{"formula": "2H-CuInO2", "sg": "P6_3/mmc", "experiment": "CuInO2 (3-layer polytype, R-3m): highest zone-centre phonon 678 cm⁻¹ (powder, Raman)", "xc": "LDA", "remark": "without LO-TO splitting", "top zone-centre optical mode [cm⁻¹]": 738}
{"formula": "chalcopyrite CdSiAs2", "xc": "PBEsol", "remark": "without LO-TO splitting", "top zone-centre optical mode [cm⁻¹]": 381}